Experimentally, Sr2VO4 (I4/mmm) has a band gap of 0.2 eV (film, optical conductivity).
Q: What does PBEsol+DMFT at 600 K, paramagnetic give for α-Sr2VO4 in I4/mmm (double counting: following, kelvin: 600)?
A: The DMFT gap in the paramagnetic phase is 0.0 eV, the mass enhancement m*/m from DFT+DMFT is 2.2, the electronic specific heat coefficient γ per formula unit from dynamical mean-field theory is 34.3 mJ/(mol K²), the largest long-lived local moment along one axis in paramagnetic DMFT is 0.7 Bohr magnetons and the largest single-axis instantaneous local moment from dynamical mean-field theory is 1.58 Bohr magnetons.

Task: estimate the r2SCAN+rVV10 result for AuGe$_{4}$Rb$_{3}$ in No. 59.
Answer: enthalpy of formation -0.30 eV/atom

Task: estimate the r2SCAN+U result for Ba$_{3}$MnO$_{5}$ in No. 140.
Answer: enthalpy of formation -2.64 eV/atom

Q: What does GGA-PBE give for Sc3HgN in Pm-3m?
A: The magnetic moment per atom is 0.00 Bohr magnetons per atom.

In the lab, CrN (NaCl type, Fm-3m) shows a cohesive energy of 5.14 eV per atom. In the lab, CrN (fcc, Fm-3m) shows a density of 6.14 g/cm³.
Task: estimate the r²SCAN result for CrN in No. 187.
Answer: mass density 6.46 g/cm³, energy relative to the most stable decomposition products 333 meV per atom, cohesion energy 4.67 eV/atom and N(E$_{F}$) 0.37 per eV per atom

Q: What does r²SCAN give for B$_{6}$Co$_{21}$V$_{2}$ in No. 225?
A: The mass density is 8.37 g/cm³, the energy relative to the most stable decomposition products is 39 meV per atom, the cohesion energy is 5.19 eV/atom and the N(E$_{F}$) is 0.71 per eV per atom.

Task: estimate the r2SCAN+D3 result for Ca$_{4}$I$_{5}$Sb in No. 65.
Answer: magnetic moment per atom 0.00 Bohr magnetons per atom

Q: What does PBE+D3 give for Cl$_{5}$Sb in No. 12?
A: The magnetic moment per atom is 0.00 Bohr magnetons per atom.

Q: What does PBE0 give for Na(ClO4)Ne4 in F-43m?
A: The calculated electronic band gap is 8.37 eV.

Task: estimate the r2SCAN+rVV10 result for CaFeSi in No. 129.
Answer: atomic volume 19.0 A^3/atom

Q: What does r2SCAN+U give for F$_{6}$Li$_{2}$MnV in No. 146?
A: The magnetic moment per atom is 0.00 Bohr magnetons per atom.

Task: estimate the r2SCAN+U result for FePO4 in Cmcm.
Answer: magnetic moment per atom 0.00 Bohr magnetons per atom

Q: What does r2SCAN+U give for LiO$_{3}$Sb in No. 12?
A: The magnetic moment per atom is 0.00 Bohr magnetons per atom.

Task: estimate the r²SCAN result for FrAuO2 in Cmcm, #63.
Answer: enthalpy of formation -0.85 eV/atom

Task: estimate the r²SCAN result for Cs$_{2}$O$_{4}$SiZn in No. 82.
Answer: ε$_{∞}$ (r2SCAN) 3.13

Task: estimate the GGA-PBE result for HNOSi in No. 46.
Answer: calculated smallest direct band-gap energy E$_{g}$,dir 4.49 eV

Q: What does r²SCAN give for AuGeLaPdSn in No. 129?
A: The incompressibility is 98 GPa.

Q: What does r2SCAN+U give for BaFeBO4 in P312, #149?
A: The calculated smallest direct band-gap energy E$_{g}$,dir is 3.21 eV.

Q: What does r²SCAN give for Li$_{3}$MgNi$_{4}$O$_{8}$ in No. 10?
A: The enthalpy of formation is -1.67 eV/atom.

Q: What does HSE06 give for Bi$_{2}$O$_{2}$Se in No. 62?
A: The calculated smallest direct band-gap energy E$_{g}$,dir is 2.26 eV.

Task: estimate the G0W0@r2SCAN result for Be$_{4}$O$_{5}$Zn in No. 4.
Answer: smallest direct energy gap from single-shot GW with r²SCAN orbitals and eigenvalues 8.14 eV and smallest vertical gap minus band gap by single-shot GW on r2SCAN orbitals 0.07 eV

As measured, Tm2O3 (cubic, Ia-3) has a density of 8.83 g/cm³ (theoretical density).
Task: estimate the r²SCAN result for Tm2O3 in P-3m1.
Answer: mass density 10.05 g/cm³ and energy relative to the most stable decomposition products 68 meV per atom

Task: estimate the r2SCAN+rVV10 result for BaCaBe4N4 in P4/nbm.
Answer: mass density 3.80 g/cm³, energy relative to the most stable decomposition products -3 meV per atom and cohesion energy 5.18 eV/atom

Task: estimate the r²SCAN result for PbFeO2F in Imma.
Answer: enthalpy of formation -1.76 eV/atom

Q: What does r2SCAN+rVV10 give for AsCuFeO$_{5}$ in No. 15?
A: The magnetic moment per atom is 0.00 Bohr magnetons per atom.

Task: estimate the r²SCAN result for CaO$_{5}$Ti$_{2}$ in No. 2.
Answer: mass density 3.94 g/cm³ and cohesion energy 6.46 eV/atom

Task: estimate the r²SCAN result for CrHLi$_{2}$O$_{2}$ in No. 71.
Answer: atomic volume 8.2 A^3/atom

Task: estimate the r2SCAN+rVV10 result for Bi$_{3}$Te$_{10}$Tl$_{5}$Tm$_{2}$ in No. 63.
Answer: enthalpy of formation -0.68 eV/atom

Q: What does r²SCAN give for WMnCo6 in P-6m2?
A: The atomic volume is 11.5 A^3/atom.

Task: estimate the r²SCAN result for F$_{6}$Fe$_{2}$K in No. 123.
Answer: enthalpy of formation -2.69 eV/atom

Task: estimate the r²SCAN result for LaYMgO4 in P4/nmm.
Answer: atomic volume 13.1 A^3/atom

Q: What does r2SCAN+U give for CuMnNaO$_{4}$ in No. 11 (remark: the magnetic order is undecided)?
A: The maximum atomic magnetic moment μ$_{max}$ is 2.64 Bohr magnetons, the saturation magnetic polarisation J$_{s}$ is 0.15 T and the magnetic energy difference ΔE = E$_{other}$ − E$_{FM}$ (lowest-energy other order) is -31 meV per magnetic atom.